Simulation summary

Calculations on tetragonal RhGa2In [No. 119] with MACE-MPA-0 (machine-learned potential) yield an average volume per atom of 17.0 Å^3/atom. Calculations on rhombohedral GaS [No. 166] with r2SCAN+D3(BJ) yield an average volume per atom of 21.5 Å^3/atom. When GaS (P63/mmc) is measured, the volume is 21.57 Å³/atom (diffraction). With PET-MAD-S 1.6 (machine-learned potential), we obtain for orthorhombic LaIr2B2N [No. 69] an average volume per atom of 12.8 Å^3/atom. Calculations on CaO2 [Immm] (-0.75% biaxial strain in the (100) plane) with PET-OMat-S (machine-learned potential) yield an average volume per atom of 13.0 Å^3/atom. With r2SCAN+D3(BJ), we obtain for chalcopyrite CuBSe2 (+1.5% equibiaxial strain in (001)) an average volume per atom of 16.9 Å^3/atom. Calculations on rock-salt CaO [No. 225] with DFT-PBEsol yield an average volume per atom of 13.5 Å^3/atom. When CaO (Fm-3m) is measured, the volume is 13.95 Å³/atom (298 K, diffraction). With SevenNet-0+D3(BJ) (machine-learned potential), we obtain for orthorhombic TiSiO4 [No. 30] an average volume per atom of 9.0 Å^3/atom. With DFT-PBEsol, we obtain for BaCaAgAuBi2 [C2/m] an average volume per atom of 28.4 Å^3/atom. With rVV10, we obtain for monoclinic As2SeSBr2 [No. 6] an average volume per atom of 26.6 Å^3/atom. With PET-MAD-S 1.6 (machine-learned potential), we obtain for Cd2Hg2ZnS5 [R3m] an average volume per atom of 24.4 Å^3/atom. With DFT-r2SCAN, we obtain for tetragonal FrLiHgS2 [No. 119] an average volume per atom of 26.8 Å^3/atom. Calculations on tetragonal MgPt2In [No. 139] (+1.5% equibiaxial strain in (001)) with DFT-r2SCAN yield an average volume per atom of 16.7 Å^3/atom. Calculations on monoclinic La2Ti2SiO9 [No. 12] with DFT-PBEsol yield an average volume per atom of 12.3 Å^3/atom. In experiments on it, the volume is 12.42 Å³/atom (diffraction). Calculations on tetragonal TaPd [No. 129] (uniaxial strain ε = -1.6% along [100]) with DFT-HSE06 yield an average volume per atom of 16.3 Å^3/atom. Calculations on double perovskite Ba2LuTaO6 with vdW-DF-cx yield an average volume per atom of 14.6 Å^3/atom. With EAM (force field), we obtain for Co7Cu [Fm-3m] an average volume per atom of 11.2 Å^3/atom.